Calculated properties

Q: What does r²SCAN-L give for Hf3Si2 (P4/mbm)?
A: The cell parameter a is 7.002 angstrom and the unit-cell parameter c is 3.670 angstrom.
Experimentally, Hf3Si2 (P4/mbm) has a = 6.988, c = 3.675 Å (X-ray diffraction).

Task: estimate the LDA result for KPb2Cl5 (P21/c).
Answer: C33 42.3 GPa, C44 13.5 GPa and C66 17.9 GPa

Task: estimate the rVV10 result for ScAu2 (I4/mmm).
Answer: cell parameter a 3.590 angstrom and unit-cell parameter c 8.901 angstrom
In experiments on it, a = 3.508, c = 8.725 Å (MoSi2 type).

Task: estimate the vdW-DF2 result for CeIr2 (Fd-3m).
Answer: local spin moment on Ce 0.00 Bohr magnetons

Task: estimate the RPBE result for K2Hg3Sn2S8 (Aea2).
Answer: computed band gap 1.7 eV
Measurements on it find a band gap of 2.4 eV (α, orthorhombic).

Q: What does r²SCAN+D4 give for pyrite iron disulfide (Pa-3)?
A: The volume per atom is 13 Å^3/atom.
In the lab, FeS2 (Pa-3) shows a volume of 13.24 Å³/atom (diffraction).

Q: What does PBEsol give for CuHg(SeO3)2 (P21/c) (remark: in its own antiferromagnetic order)?
A: The net magnetic moment μ is 0.0 μB/atom.

Q: What does revPBE+D3 give for cubic elpasolite Cs2KMnF6?
A: The ΔE_f is -2.7 eV per atom.

Task: estimate the HSEsol result for alpha-magnesium hydride (P42/mnm).
Answer: computed smallest direct band-gap energy E_g,dir 5.67 eV

Task: estimate the HSE06 with spin-orbit coupling result for Li2In2GeS6 (Cc) (on the r2SCAN structure).
Answer: computed smallest direct band-gap energy E_g,dir 3.12 eV
In experiments on it, the band gap is 3.45 eV.

Q: What does r²SCAN+rVV10 give for aluminum hydride (AlH3) (R-3c)?
A: The volume per atom is 8 Å^3/atom.
In the lab, AlH3 (Pnnm) shows a volume of 9.52 Å³/atom (293 K, diffraction).

Task: estimate the PBEsol result for rhodium silicide (RhSi) (P21/c).
Answer: volume per atom 13 Å^3/atom
Experiment gives RhSi (P21/c) a volume of 13.04 Å³/atom (diffraction).

Task: estimate the r²SCAN0 result for huntite-type gadolinium iron borate.
Answer: C33 231 GPa, C44 56.1 GPa and C66 80.3 GPa

Task: estimate the AM05 result for Gd(NO3)(OH)2 (P21).
Answer: cell parameter a 6.390 angstrom, lattice constant b 3.711 angstrom, unit-cell parameter c 7.800 angstrom and angle β between lattice vectors a and c 95.47 deg

Q: What does DD-r²SCANH with spin-orbit coupling give for rock-salt BaO (Fm-3m) (on the r2SCAN structure)?
A: The computed band gap is 4.3 eV.
As measured, BaO (Fm-3m) has a band gap of 4.2 eV (single crystal).

Task: estimate the r²SCANh result for scheelite-type lead molybdate (remark: without LO-TO splitting).
Answer: highest Γ-point phonon frequency 906 cm^-1
In experiments on it, the highest zone-centre phonon is 866 cm⁻¹ (powder, Raman).

Q: What does RPBE give for perovskite potassium tantalate (remark: without LO-TO splitting)?
A: The highest Γ-point phonon frequency is 481 cm^-1.
In the lab, KTaO3 (Pm-3m) shows a highest zone-centre phonon of 838 cm⁻¹ (cubic perovskite, 232 K, infrared reflectance).

Task: estimate the HSE06+D3 result for copper iron selenide (CuFeSe2) (P-42m) (remark: D3 may have made this false).
Answer: volume per atom 21 Å^3/atom
Experimentally, CuFeSe2 (P-42c) has a volume of 21.12 Å³/atom (diffraction).

Task: estimate the PBE0 result for NaCeP2Se6 (P21/c).
Answer: net magnetic moment μ 0.1 μB/atom

Q: What does vdW-DF-cx give for AlB2-type scandium diboride?
A: The bulk modulus K is 196 GPa.
When it is measured, the bulk modulus is 196 GPa (powder, high-pressure X-ray diffraction).

Q: What does OFR2 give for Tl4Ta2S11 (P-1)?
A: The cell parameter a is 7.803 angstrom, the lattice constant b is 8.876 angstrom, the unit-cell parameter c is 13.186 angstrom, the α is 72.65 deg, the angle β between lattice vectors a and c is 89.04 deg and the γ is 85.56 deg.

Task: estimate the PBE+D3 result for marcasite-type ruthenium diphosphide (Pnnm).
Answer: ΔE_f -0.7 eV per atom

Task: estimate the PBE result for rutile tin dioxide (P42/mnm).
Answer: cell parameter a 4.828 angstrom and unit-cell parameter c 3.238 angstrom
Experiment gives it a = 4.73, c = 3.18 Å (cassiterite).

Task: estimate the B3LYP result for rock-salt palladium hydride.
Answer: effective isotropic shear modulus μ 22.8 GPa, E_iso 65.2 GPa, isotropic transverse contraction ratio 0.432, C11 163 GPa, C12 157 GPa and C13 157 GPa

Q: What does revPBE+D3 give for alpha-potassium bifluoride (I4/mcm)?
A: The ΔE_f is -2.3 eV per atom.
In the lab, it shows a formation enthalpy of -2.4037 eV/atom (α, 298 K).

Task: estimate the rev-vdW-DF2 result for KSi2P3 (C2/c).
Answer: volume per atom 22 Å^3/atom
Measurements on it find a volume of 22.44 Å³/atom (296 K, diffraction).

Task: estimate the r²SCAN+rVV10 with independent particles and r²SCAN+rVV10's gap, at long wavelengths result for rock-salt rubidium bromide (cell and ions relaxed in r2SCAN+rVV10).
Answer: refractive index n 1.63 and Δn 0.000
In the lab, it shows a refractive index of 1.55 (rocksalt, single crystal).

Task: estimate the r²SCAN+D3 result for 2H-aluminum nitride.
Answer: bulk modulus K 214 GPa
Experiment gives it a bulk modulus of 201 GPa (ceramic, hot pressed, 1% porosity).

Task: estimate the RPBE result for α-molybdenum disilicide.
Answer: cell parameter a 3.231 angstrom and unit-cell parameter c 7.904 angstrom
Experimentally, it has a = 3.2, c = 7.861 Å (tetragonal CaC2 type).

Q: What does PBEsol give for tetradymite-type Sb2Te2Se (R-3m)?
A: The cell parameter a is 4.181 angstrom and the unit-cell parameter c is 29.538 angstrom.
As measured, it has a = 4.178, c = 29.896 Å (rhombohedral tetradymite, 300 K, hexagonal setting, powder XRD).

Q: What does r2SCAN give for L12 FeNi3?
A: The cell parameter a is 3.512 angstrom.
As measured, it has a = 3.552 Å (Cu3Au (L1_2) type, ordered state).

Task: estimate the BLYP result for Pb2NbO2(SeO3)2Cl (P21).
Answer: ΔE_f -1.5 eV per atom